Calculated properties

SevenNet-0 (machine-learned potential) predicts that intermetallic Ta$_6$PdPt (space group #200) (under uniaxial strain of +0.8% in the [111] direction) has a volume of 17.6 A^3/atom.
GGA-PBEsol gives Bi1 Ga2 Sb1 (space group #115) a volume of 30.1 A^3/atom.
GGA-PBEsol gives intermetallic Ag$_5$Au$_2$ (space group #139) (-2% (100) biaxial strain) a volume of 16.4 A^3/atom.
r²SCAN predicts that ZnAt2 (space group I-42d) has a volume of 41.8 A^3/atom.
rVV10 predicts that COS (carbon oxysulfide) (space group #160) (under an applied pressure of 8 GPa) has a volume of 14.5 A^3/atom.
GFN1-xTB (tight binding) predicts that Al3 As4 In4 P3 (space group #160) (under an applied pressure of 3 GPa) has a volume of 23.5 A^3/atom.
PET-OMat-S (machine-learned potential) gives Ag2ZnSnS3Te (space group Cm) (Cm order with 50% unlike pairs) a volume of 25.7 A^3/atom.
GFN1-xTB (tight binding) gives InGa4N5 (space group Cm) (at 6 GPa) a volume of 12.9 A^3/atom.
r²SCAN gives InBi (indium bismuthide) (space group #187) (under uniaxial strain of +1% in the [0001] direction) a volume of 29.9 A^3/atom. Experimentally, unstrained InBi (P4/nmm) has a volume of 29.88 Å³/atom (diffraction).
r²SCAN predicts that the barium iridium rhodium oxide BaIrRhO$_6$ (space group #149) (under an applied pressure of 8 GPa) has a volume of 13.7 A^3/atom.
EAM (force field) predicts that intermetallic Ag$_2$CuAl$_4$ (space group #160) (-1% (0001) biaxial strain) (remark: doubtful: it relaxed to a cell whose proportions differ from the given one's by over 8%) has a volume of 15.9 A^3/atom.
rev-vdW-DF2 gives the indium aluminum selenide InAlSe$_3$ (space group #36) (-1.5% (010) biaxial strain) a volume of 25.5 A^3/atom.
r²SCAN predicts that ScTaO$_4$ (scandium tantalate) (space group #30) has a volume of 11.7 A^3/atom.
HSE predicts that the strontium calcium lead telluride SrCaPb$_2$Te$_4$ (space group #74) (ordered Imma structure with 62% unlike-atom pairs) has a volume of 35.0 A^3/atom.
r²SCAN predicts that Ge1 Si5 (space group #156) has a volume of 20.5 A^3/atom.
GGA-PBEsol predicts that intermetallic InIrLi$_2$ (space group #139) has a volume of 15.0 A^3/atom. Experiment gives InIrLi2 (Fm-3m) a volume of 17.01 Å³/atom (diffraction).
r²SCAN gives the strontium nickel oxide Sr$_2$Ni$_3$O$_5$ (space group #65) a volume of 12.9 A^3/atom.
GGA-PBEsol predicts that intermetallic AgCu$_2$ (space group #63) has a volume of 13.2 A^3/atom.
HSE gives the potassium bismuth titanium oxide KBiTi$_2$O$_6$ (space group #146) a volume of 12.3 A^3/atom.
GGA-PBEsol gives the indium gallium aluminum antimonide InGa$_4$Al$_2$Sb$_7$ (space group #160) (-4.5% (0001) biaxial strain) a volume of 27.8 A^3/atom.
TM predicts that Nb2Co3Al (space group P4/mmm) has a volume of 12.9 A^3/atom.
r²SCAN predicts that K2TcFCl5 (space group I4mm) has a volume of 24.7 A^3/atom.
vdW-DF-cx gives K2NiF4-type calcium orthogermanate (space group #139) (under uniaxial strain of +1.5% in the [110] direction) a volume of 12.0 A^3/atom. When unstrained Ca2GeO4 (Pnma) is measured, the volume is 14.46 Å³/atom (295 K, diffraction).
HSE gives As1 Li1 Na2 Se4 (space group #82) a volume of 25.9 A^3/atom.